Calculated properties

With HSE03, we obtain for Ca₂MgZn₄Al₃ in C222, No. 21 an electronic DOS in a window of about ±0.4 eV centered on the Fermi energy of 0.373 states/eV per atom. Calculations on CoPt₃Al₄ in Im-3m, No. 229 with r²SCAN yield a ν_H of 0.363, a polycrystalline longitudinal elastic wave velocity v_l of 4.923 km s⁻¹, a transverse elastic wave velocity in the polycrystal of 2.285 km s⁻¹ and a Debye characteristic temperature from elastic data of 319.1 K. Calculations on the Y₂Pd₂Ga (100) surface in P4/mbm, No. 127 (11.2 Å thick film) with PET-OMAD-S (machine-learned potential) yield an E_surf of 1.3 J/m2. In experiments on bulk YNiGe3 (Cmmm), the band gap is 0 eV (a metal, no gap). With HISS, we obtain for the (100) surface of YNiGe3 in Cmmm (6.1 Å film) a calculated electronic band gap of 0.0 eV. When SnSe2 (P-3m1) is measured, the band gap is 1.0 eV (n-type). Calculations on 1T-SnSe2 in P-3m1 with HSE06+D3(BJ) yield a calculated largest gap near E_F of 1.324 eV and a calculated HOMO-LUMO energy gap ΔE_HL of 1.324 eV. Calculations on an antimony substitutional on sulfur (site 4 of 4) in CsCrP₂S₇ in C2, No. 5 (1 in every 28 substituted) with r²SCAN yield a net spin magnetic moment per cell of 11 μB and a maximum local spin moment of 2.947 μB. With GGA-PBEsol, we obtain for a silver substitutional on platinum (next to 8 Nb and 4 Pt) in Nb₂Pt₃ in C2/m, No. 12 (1 in every 21 substituted) a substitution energy of 1.8 eV. Calculations on Hf substituting for Zn in spinel ZnGa2O4 in Fd-3m (25% Hf) with DFT-LDA yield a calculated largest gap near E_F of 2.184 eV and a calculated HOMO-LUMO energy gap ΔE_HL of 0.000 eV. With r²SCAN, we obtain for the La₂RuCo₃ (10-10) surface in P6₃/mmc, No. 194 (8.9 Å thick film) a net spin moment of 0.8 μB/atom. Calculations on the ZrAgAl (11-20) surface in P-6m2, No. 187 (11.2 Å thick film) with HSE yield a calculated electronic band gap of 0.0 eV. With r²SCAN, we obtain for a neutral gallium monovacancy (site 4 of 7) in Ga₇PAs₆ in Cm, No. 8 (supercell size: 42 atoms) a mean radial displacement of the defect's first coordination shell (positive outward) of -0.216 Å and a maximum host-atom displacement of 0.254 Å. With r²SCAN, we obtain for Sc₆Bi₂SbSe₃ in C2/m, No. 12 a transverse elastic wave velocity in the polycrystal of 2.698 km s⁻¹ and a Debye characteristic temperature from elastic data of 312.0 K. With GGA-PBEsol, we obtain for a selenium substitutional on sulfur (next to 2 Hf and 1 Zr) in a sheet of ordered Hf₀.₇₅Zr₀.₂₅S₂ (1 in every 24 substituted) an electron affinity χ of 5.3 eV. Calculations on ordered Hg₀.₂₅Zn₀.₇₅S in Amm2, No. 38 with GGA-PBEsol yield a cell parameter a of 3.868 Å, a b of 7.770 Å, a c of 11.02 Å, a crystallographic density D_x of 5.267 g/cm3, a mean nearest-neighbor separation of 2.348 Å and an average distance d_avg from Zn to the 4 nearest atoms of 2.341 Å. With GGA-PBEsol, we obtain for Pt2Cu5Ge in Pbam a Debye characteristic temperature from elastic data of 291.9 K. With HISS, we obtain for the Ta₃O₇F (010) surface in Cmmm, No. 65 (16.0 Å thick film) an electron affinity χ of 2.6 eV. With SevenNet-l3i5 (machine-learned potential), we obtain for CrIr₅ in P-62m, No. 189 an isotropic shear modulus μ (Hill approximation) of 102.7 GPa, an aggregate Young's modulus Y (VRH) of 278.8 GPa, a single-crystal elastic constant C11 of 476.4 GPa, a single-crystal elastic constant C12 of 277.4 GPa, a single-crystal elastic constant C13 of 236.3 GPa and a single-crystal elastic constant C33 of 496.8 GPa. With HSE, we obtain for Sr2Cu2Zn in C2/m a B_0 of 30 GPa. With GGA-PBEsol, we obtain for the MgLaSc₂Pd₄ (11-20) surface in R-3m, No. 166 (4.6 Å thick film) an electron work function of 3.2 eV. With SCAN+rVV10, we obtain for a fluorine substitutional on oxygen (next to 1 W) in tungsten trioxide in P6₃/mcm, No. 193 (1 in every 18 substituted) (remark: doubtful: it includes the strain energy of another functional's geometry) a substitution energy of -0.7 eV. With HSE, we obtain for the (110) surface of CoPt2Ni in Pmm2 (6.5 Å film) (remark: doubtful: the cells may be in different spin or electronic states, so their differences needn't come from the stated change) an electronic DOS in a window of about ±0.2 eV centered on the Fermi energy of 0.327 states/eV per atom, a spin polarisation near the Fermi level of -17.53 % and a maximum local spin moment of 2.506 μB. Experimentally, bulk LiAlSe2 (Pna21) has a band gap of 3.6 eV (powder, optical band gap). With HSEsol, we obtain for the lithium aluminum selenide (110) surface in I-42d, No. 122 (6.2 Å thick film) a calculated electronic band gap of 3.3 eV. Calculations on ordered Sr₀.₅Ca₀.₅Ag in P4/mmm, No. 123 with OFR2 (remark: doubtful: it includes the strain energy of another functional's geometry) yield a ΔH_f of -0.2 eV/atom. Calculations on a neutral oxygen monovacancy (site 1 of 5) in Y₆TaNbO₁₄ in C2/m, No. 12 (44-atom supercell, referenced to the pure elements) with MACE-MPA-0 (machine-learned potential) yield an energy of formation of 5.1 eV.